## Cs2Rb2BaSrTh2O8 in P2
DFT-HSE06 results
calculated smallest direct band-gap energy Eg,dir: 4.51 eV
bandgap calculated with spin–orbit coupling (SOC): 4.28 eV

## HIn8Sb8Te8Zn8 in Cm, No. 8
r2SCAN+rVV10 results
average volume per atom: 30.4 A^3/atom

## Zr6GeSi in P-4, (100) surface
DFT-r2SCAN results
work function Φ: 3.49 eV

## Li2N9Sc3Zr5 in P2/m, No. 10
DFT-r2SCAN results
average volume per atom: 11.4 A^3/atom

## AsMg9N3Sb2 in P-3m1, No. 164
HSE06 with spin-orbit coupling where it matters, averaged at 300 K, over all directions results
HSE06 mean hole effective mass mh*: 0.41 m_0

## Hf3O8Zr in P-1, No. 2
DFT-HSE06 results
calculated smallest direct band-gap energy Eg,dir: 5.58 eV
bandgap calculated with spin–orbit coupling (SOC): 5.51 eV

## O6Pt2Zn in P42/mnm, No. 136
DFT-r2SCAN results
max. atomic moment: 0.23 μ_B
μ0M: 0.00 T
absolute spin polarisation at the Fermi level: 0.00 %
ferromagnetic stabilization energy relative to the lowest competing magnetic order: -15.7 meV per magnetic atom

## C15 Fe2Zr
DFT-r2SCAN results
ΔHf: -0.20 eV per atom
observed: formation enthalpy -75 kJ/mol, or -0.259 eV per atom (give or take 0.021, at 298 K, from a review of thermodynamic studies)

## CoFe3Sc2 in P4332, No. 212
DFT-r2SCAN results
incompressibility: 127 GPa

## CaNi2As2 in I4/mmm, (103) surface, no spin
DFT-r2SCAN results
work function Φ: 4.02 eV

## AlBe2Cu3Hg2In2Te10 in C2, No. 5
DFT-HSE06 results
calculated Eg: 1.50 eV

## H6LaNi2 in P6/mmm, No. 191
DFT-r2SCAN results
volumetric mass density: 5.79 g/cc
E_compound − E_competing phases: -91 meV/atom
E_coh: 3.49 eV per atom
N(EF): 0.09 per eV per atom